First-principles data

HSE06 run on La4S2TeSeH4 [No. 12], -0.75% (010) biaxial strain finished: theoretical direct band gap = 2.840 eV
HSE06 run on TiWSi [No. 107] finished: formation enthalpy = -0.37 eV atom⁻¹
PET-MAD-S 1.6 (machine-learned potential) run on TaNi5 [No. 216], +1.2% strain applied along the [111] axis (remark: without LO-TO splitting) finished: maximum zone-center phonon frequency (no LO-TO splitting) = 452 cm⁻¹
HSE06 run on Na2HfCl4Br2 [No. 87] finished: theoretical VBM–CBM gap = 4.87 eV
PBEsol run on Ra2Be4As3P [No. 38] finished: theoretical VBM–CBM gap = 0.18 eV
r²SCAN run on In4NP2As [No. 115] finished: min. optical phonon freq. at Γ (imag. as negative) = 49.23 cm⁻¹, mean phonon thermal conductivity κ_ph at a temperature of 300 K = 19.32 W/m-K, phonon thermal conductivity κ_ph in the plane normal to c at 300 K = 20.94 W/m-K, c-axis lattice thermal conductivity at 300 K = 16.07 W/m-K, mean phonon thermal conductivity κ_ph at 300 K, excluding phonon-isotope scattering = 19.35 W/m-K
r²SCAN run on pyrite-type SiN2, +1% strain applied along the [111] axis (remark: without LO-TO splitting) finished: maximum zone-center phonon frequency (no LO-TO splitting) = 1014 cm⁻¹
PBEsol run on CMo2 [No. 164], +1.5% (10-10) biaxial strain (remark: without LO-TO splitting) finished: maximum zone-center phonon frequency (no LO-TO splitting) = 627 cm⁻¹
HSEsol run on L10 MnPd [P4/mmm], +3% uniaxial strain along [001] finished: theoretical VBM–CBM gap = 0.00 eV
r2SCAN+D3(BJ) run on PtS2Cl6 [No. 2], P = 8 GPa finished: volume = 19.8 Å³/atom
HSE12s run on CoPdPt2N [No. 123] (remark: doubtful: it relaxed to a cell whose proportions differ from the given one's by over 8%) finished: theoretical VBM–CBM gap = 0.00 eV
r²SCAN run on SrLuZn2Si2 [No. 164] finished: density of states N(E) averaged over approximately E_F ± 0.2 eV = 0.427 states/eV per atom, direction-averaged ω_p = 3.225 eV, in-plane Drude plasma frequency = 3.836 eV, Drude plasma frequency for light polarized along c = 1.333 eV, orientation-averaged ρλ product = 22.57 10⁻¹⁶ Ω m², product of resistivity and electron mean free path in the ab plane = 16.61 10⁻¹⁶ Ω m²
LDA run on CaPbCl4 [No. 123] (remark: without LO-TO splitting) finished: maximum zone-center phonon frequency (no LO-TO splitting) = 229 cm⁻¹
PBEsol on HSE06 bands + SOC run on CsIrSe2 [No. 160] finished: electron mobility averaged over all directions at 300 K = 135.2 cm² V⁻¹ s⁻¹, electron mobility perpendicular to the c axis at 300 K = 168.5 cm² V⁻¹ s⁻¹, μ_n (∥ c, T = 300 K) = 68.42 cm² V⁻¹ s⁻¹, μ_p at 300 K (isotropic average) = 20.95 cm² V⁻¹ s⁻¹, in-plane (ab) hole mobility at 300 K = 27.38 cm² V⁻¹ s⁻¹, hole mobility μ_h along [001] at 300 K = 8.095 cm² V⁻¹ s⁻¹
HISS run on FeSi2 [No. 123], -1.6% (001) biaxial strain finished: theoretical VBM–CBM gap = 0.00 eV [experiment: unstrained FeSi2 (orthorhombic β, Cmce): band gap = 0.85 eV (298 K, direct)]
rVV10 run on PdSe2 [No. 164], at the lattice parameters of PdTe2 finished: min. optical phonon freq. at Γ (imag. as negative) = 101.6 cm⁻¹
PBEsol run on MgCd4O5 [I4/m] finished: theoretical VBM–CBM gap = 0.00 eV
rVV10 run on AgGaP2Se6 [No. 5] finished: volume = 24.7 Å³/atom [experiment: AgGaP2Se6 (P-31c): volume = 23.44 Å³/atom (diffraction)]
PBEsol run on MoPt2-type WPt2, P = 4 GPa finished: theoretical VBM–CBM gap = 0.00 eV
LDA+U run on Ba3HfTiSnO9 [P3m1] finished: ω_max(Γ) of the simulation cell = 802.1 cm⁻¹, Ba3HfSn2O9–Ba3HfTi2O9 mixing energy (P-3m1 endmembers as reference) = -1.423 meV per atom
r²SCAN run on MgBi2O6 [P42/mnm], +3% uniaxial strain along [001], other dimensions held (remark: without LO-TO splitting) finished: maximum zone-center phonon frequency (no LO-TO splitting) = 641 cm⁻¹
MACE-MPA-0 (machine-learned potential) run on PbSn4SeTe4 [No. 107] finished: min. optical phonon freq. at Γ (imag. as negative) = -72.02 cm⁻¹
HSE06 run on Ni3PdIn4 [No. 229] (remark: without LO-TO splitting) finished: maximum zone-center phonon frequency (no LO-TO splitting) = 205 cm⁻¹
HSE06 run on CrF6 [R-3], at 1 GPa finished: theoretical direct band gap = 3.428 eV
LDA run on NbRu2 [No. 71] finished: density of states N(E) averaged over approximately E_F ± 0.2 eV = 1.328 states/eV per atom, average electron speed at the Fermi level = 3.508 10⁵ m/s
PBEsol run on MgMn3SeTe3 [No. 5] finished: formation enthalpy = -0.23 eV atom⁻¹
PET-OMAD-S+D3(BJ) (machine-learned potential) run on Hf2GeN4 [No. 122], +2.4% strain applied along the [001] axis finished: strain energy E_s = 5.090 meV per atom, stress along the uniaxial loading direction (positive for tension) = 5.494 GPa
MACE-MPA-0 (machine-learned potential) run on HfTaNi4Si4 [Cmmm] finished: formation enthalpy = -0.63 eV atom⁻¹
r²SCAN run on PdNi2Sn4 [No. 166], P = 4 GPa finished: (V − V_0)/V_0 = -3.280 %
PBEsol run on Pb2CuO4 [I4/mmm] finished: min. optical phonon freq. at Γ (imag. as negative) = -55.16 cm⁻¹
AFQMC run on KSbSe2 [No. 15] finished: E_coh per atom = 2.996 eV atom⁻¹
PBEsol run on CaAgCuSi2 [No. 119], P = 6 GPa (remark: without LO-TO splitting) finished: maximum zone-center phonon frequency (no LO-TO splitting) = 483 cm⁻¹